DFT results

NaPBr4 in Cmcm, no. 63
functional: PBE+D3(BJ)
volumetric mass density: 3.155 g cm⁻³
average distance from each atom to its closest neighbor: 2.532 Å
unit cell dimension a: 9.849 Å
lattice parameter b: 7.777 Å
lattice parameter c: 10.27 Å
avg. NN distance at the P site (4 neighbors): 2.441 Å

PdBrCl in Cc, no. 9, uniaxial strain ∥ [100]: +2%
functional: HSE06@PBE
calculated band gap: 1.99 eV

LiTl2InF6 in Fm-3m, +2% uniaxial strain along [001]
functional: DFT-PBE
remark: without LO-TO splitting
highest Γ-point phonon frequency: 451 1/cm

Ba2TiMnO6 in Fm-3m, no. 225
functional: PBEsol+U
remark: not the ground state
magnetic moment: 0.30 Bohr magnetons per atom

wurtzite AlN in P63mc, +1% uniaxial strain along [11-20]
functional: DFT-PBEsol
hole effective mass (harmonic mean over directions): 0.653 m_e
total energy per atom referenced to zero strain: 0.984 meV atom⁻¹
σ_uniaxial (tensile > 0): 3.088 GPa

ordered Mg0.75Zn0.25O in P4/mmm, no. 123
functional: PET-OMat-S+D3(BJ) (machine-learned potential)
Voigt–Reuss–Hill shear modulus: 109.7 GPa
VRH-averaged elastic modulus E: 270.1 GPa
energy relative to the R-3m phase: -0.56 meV atom⁻¹
Poisson's ratio from the Hill-averaged bulk and shear moduli: 0.232
longitudinal sound velocity vl (polycrystalline): 8.431 km/s
isotropic aggregate VS: 4.983 km/s

VGe3 in Pm-3n, no. 223
functional: RPBE
electronic density of states near the Fermi level (within about 0.2 eV): 0.554 states/eV per atom
spin polarization near the Fermi level: -34.45 %
maximum spin magnetic moment on a single atom: 1.415 μ_B

NbTiSi2 in Cmmm, no. 65, using the HfTiSi2 cell parameters
functional: DFT-PBE
electronic density of states near the Fermi level (within about 0.2 eV): 0.635 states/eV per atom

CuBiNF in R3m, no. 160
functional: DFT (LDA)
atomic volume: 13.7 Å3/atom

Nb2S5 in Pbam, no. 55
functional: SCAN
remark: doubtful: it includes the strain energy of another functional's geometry
ΔHf: -0.77 eV per atom

In2Ga3Al3N8 in Pm, no. 6, Pm-type order, 43% pairs of dissimilar atoms
functional: PET-OMat-S (machine-learned potential)
energy difference ΔE with respect to the Pm arrangement having 60% dissimilar-atom pairs: 3.206 meV atom⁻¹

rock-salt carborundum in Fm-3m, no. 225, +3.6% strain along the [111] axis, no transverse cell relaxation
functional: DFT-r2SCAN
electronic density of states near the Fermi level (within about 0.2 eV): 0.153 states/eV per atom
mean carrier speed at the Fermi energy: 6.213 10⁵ m/s

ilmenite-type magnesium metagermanate
functional: DFT-HSE06
calculated band gap: 6.20 eV
expt.: MgGeO3 (Pbca): optical gap 5.68 eV (polycrystal, 295 K, diffuse reflectance)

ScGe2SbS5 in P3m1
functional: rev-vdW-DF2
remark: doubtful
average electron effective mass: 0.77 m_e

WMo2ReS8 in Pmm2, no. 25, uniaxial strain ∥ [100]: +3%
functional: r²SCAN+D3(BJ)
electronic density of states near the Fermi level (within about 0.4 eV): 0.253 states/eV per atom
total energy per atom referenced to zero strain: 6.386 meV atom⁻¹
σ_uniaxial (tensile > 0): 3.772 GPa

Co2CuAl2 in I4/mmm, no. 139
functional: SevenNet-l3i5 (machine-learned potential)
ΔHf: -0.34 eV per atom

lead titanium oxide in R3m, no. 160
functional: GW (G0W0 from PBE)
remark: doubtful: the step to a band edge, which was taken from another method's bands, may not hold here
calculated band gap: 3.62 eV

ordered Ga0.375Al0.625As in P3m1, no. 156, +1.2% (11-20) biaxial strain
functional: PET-MAD-S 1.6 (machine-learned potential)
total energy per atom referenced to zero strain: 2.916 meV atom⁻¹
average in-plane normal stress (+ tensile, − compressive): 1.687 GPa

TaAl in Pm-3m, no. 221
functional: MACE-MPA-0 (machine-learned potential)
atomic volume: 17.0 Å3/atom

ordered Hf0.125Ti0.875Si in Pm, no. 6
functional: rev-vdW-DF2
remark: doubtful: it includes the strain energy of another functional's geometry
ΔHf: -0.76 eV per atom

L12 Ni3Fe in Pm-3m, no. 221, +1.2% (001) biaxial strain
functional: DFT-PBEsol
electronic density of states near the Fermi level (within about 0.2 eV): 0.755 states/eV per atom
mean carrier speed at the Fermi energy: 3.161 10⁵ m/s
spin polarization near the Fermi level: -60.26 %
maximum spin magnetic moment on a single atom: 2.844 μ_B
total energy per atom referenced to zero strain: 2.643 meV atom⁻¹
average in-plane normal stress (+ tensile, − compressive): 3.282 GPa
expt.: unstrained Ni3Fe (Pm-3m): ordered moment 3 μB (for Fe, ordered alloy, approximate value, neutron scattering)

Co2Ni3Si10 in C2/m, no. 12, -1% (001) biaxial strain
functional: DFT-PBE
unit cell dimension a: 12.51 Å
lattice parameter b: 3.770 Å
lattice parameter c: 9.355 Å
volumetric mass density: 4.936 g cm⁻³
average distance from each atom to its closest neighbor: 2.306 Å
shortest Ni–neighbor distance in the first coordination shell: 2.325 Å

MoGeSi in I4mm, no. 107
functional: DFT-r2SCAN
C44: 181.7 GPa

RbBa2PCl2 in P-6m2, no. 187
functional: GW (G0W0 from PBE)
calculated band gap: 2.23 eV

La4Y2O9 in C2/m, no. 12, -2.25% (100) biaxial strain
functional: DFT-PBEsol
hole effective mass (harmonic mean over directions): 1.428 m_e
total energy per atom referenced to zero strain: 9.371 meV atom⁻¹
average in-plane normal stress (+ tensile, − compressive): -4.692 GPa

KY2CuS4 in Cmcm, no. 63, +1% (001) biaxial strain
functional: DFT-PBEsol
atomic volume: 22.2 Å3/atom
expt.: unstrained KY2CuS4 (Cmcm): volume 22.50 Å³/atom (diffraction)

MoReS4, free-standing 2D crystal
functional: DFT-PBE
electronic density of states near the Fermi level (within about 0.2 eV): 0.554 states/eV per atom

Ca2TiGeN4 in I-4, -3% biaxial strain in the (001) plane, other dimensions held
functional: DFT-PBEsol
average electron effective mass: 1.07 m_e

MgLi in R-3m, no. 166
functional: DFT-PBE
ΔHf: -0.04 eV per atom

rock-salt PbTe in Fm-3m
functional: DFT-PBE
Poisson's ratio from the Hill-averaged bulk and shear moduli: 0.236
longitudinal sound velocity vl (polycrystalline): 2.988 km/s
isotropic aggregate VS: 1.756 km/s
Debye temperature ΘD from the average sound velocity: 176.7 K
expt.: Poisson's ratio 0.28 (300 K, ultrasonic pulse-echo), longitudinal speed of sound 2910 m/s, or 2.91 km/s (rock-salt, ultrasonic), transverse speed of sound 1600 m/s (NaCl type), Debye temperature 125 K (cubic, single crystal)

ordered Si1.5Sn0.5C in P3m1, no. 156, +2.4% (0001) biaxial strain
functional: DFT-PBE
unit cell dimension a: 3.596 Å
lattice parameter c: 8.945 Å
volumetric mass density: 3.763 g cm⁻³
average distance from each atom to its closest neighbor: 2.014 Å
shortest Sn–neighbor distance in the first coordination shell: 2.239 Å
maximum distance from Sn to its first-shell neighbors: 2.239 Å

GST-124, free-standing 2D crystal, uniaxial strain of +4% parallel to the shortest primitive vector, no Poisson relaxation
functional: PET-OMat-S (machine-learned potential)
total energy per atom referenced to zero strain: 6.581 meV atom⁻¹
uniaxial stress (tension positive): 2.281 N/m